{"formula": "InAl3Te4", "sg": "P63mc, hexagonal", "xc": "PBEsol+D3(BJ)", "computed bandgap energy [eV]": 0.42}
{"formula": "β-NbPt3", "case": "at p = 10 GPa", "xc": "HSE06 hybrid DFT", "computed bandgap energy [eV]": 0.00}
{"formula": "Si5Ge4Sn", "sg": "Imm2, orthorhombic", "case": "under uniaxial strain of +1.2% in the [001] direction", "xc": "HSE06 hybrid DFT", "computed bandgap energy [eV]": 0.72}
{"formula": "K2TlPO4", "sg": "Imm2, orthorhombic", "case": "(001) biaxial strain, ε = -1.5%", "xc": "DD-RSH-CAM", "computed bandgap energy [eV]": 6.62}
{"formula": "ScSb3Se4Te2", "case": "freestanding sheet, +2% in-plane uniaxial strain perpendicular to the shortest lattice vector", "xc": "DFT-LDA", "computed bandgap energy [eV]": 0.86}
{"formula": "TaNbNi2Si2", "sg": "Pmn21, orthorhombic", "case": "at p = 16 GPa", "xc": "HSE06 hybrid DFT", "computed bandgap energy [eV]": 0.00}
{"formula": "MnPd2Pt9", "sg": "P4/mmm, tetragonal", "case": "in the MnCo2Pt9 lattice", "xc": "HSE03", "computed bandgap energy [eV]": 0.00}
{"formula": "CuPt-ordered Ga2PAs", "sg": "R3m, rhombohedral", "case": "at p = 1.5 GPa", "xc": "GLLB-SC", "computed bandgap energy [eV]": 1.93, "expt.": "Ga2PAs (alloy, F-43m) at ambient pressure: band gap = 2.0 eV (300 K)"}
{"formula": "CaMnPH", "sg": "P63mc", "case": "on the lattice of CaCdPH", "xc": "GGA-PBEsol", "computed bandgap energy [eV]": 0.00}
{"formula": "MgCd3S4", "sg": "R-3m, rhombohedral", "xc": "r²SCANh", "computed bandgap energy [eV]": 1.78}
{"formula": "CdHg2ZnTe4", "sg": "I-4, tetragonal", "case": "(001) biaxial strain, ε = -1.6%", "xc": "HSE06 hybrid DFT", "computed bandgap energy [eV]": 0.80}
{"formula": "C10HgMn2O10", "sg": "P-1, triclinic", "xc": "HSE06 hybrid DFT", "computed bandgap energy [eV]": 3.78}
{"formula": "KH2PO3S", "sg": "Cm, monoclinic", "case": "(001) biaxial strain, ε = +1%", "xc": "HSE06@PBE", "computed bandgap energy [eV]": 5.93}
{"formula": "BaAg2ZnSi", "sg": "Imm2", "xc": "HSE06 hybrid DFT", "computed bandgap energy [eV]": 0.00}
{"formula": "BaCa2InO4F", "sg": "I4/mcm, tetragonal", "xc": "HSE06 hybrid DFT", "computed bandgap energy [eV]": 4.84}
{"formula": "GaInAl2N4", "sg": "C2/m, monoclinic", "xc": "GGA-PBEsol", "computed bandgap energy [eV]": 2.01}